First-principles data

hexagonal SiO2 (#180) | GGA-PBEsol | theoretical smallest direct gap 5.732 eV [experiment: SiO2 (P42/mnm): optical gap = 8.75 eV (single crystal, 290 K, optical absorption threshold)]
rhombohedral Mg5Zn2Se3Te4 (#160) | GGA-PBEsol | theoretical smallest direct gap 1.309 eV